HfTi2Al4 [I4/mmm] | HSE06 | calculated bandgap energy: 0.00 eV
Mg$_3$STe$_2$ [Imm2] | HSE06 | calculated bandgap energy: 2.83 eV
NaLiS [F$\bar{4}$3m] | HSE06 | calculated bandgap energy: 4.20 eV
Cs$_2$K$_2$OBr$_2$ [I4/mmm], lattice parameters set to Cs$_2$K$_2$OI$_2$ values | PBEsol | calculated bandgap energy: 1.40 eV
delta-YH$_2$ [Fm$\bar{3}$m] | HISS+SOC | volume per atom: 11.6 Å^3/atom [experiment: volume 11.71 Å³/atom (diffraction)]
SnSi$_3$ [Pmma], ε_[001] = -3%, uniaxial | HSE06 | calculated bandgap energy: 0.00 eV
Na$_6$Al$_2$AsP$_3$ [Cm] | PBEsol | incompressibility: 27 GPa
A15 Cr$_3$Pt [Pm$\bar{3}$n], pressure: 6 GPa | optB86b-vdW | average DOS within approximately ±0.2 eV of the Fermi level: 1.486 states/eV per atom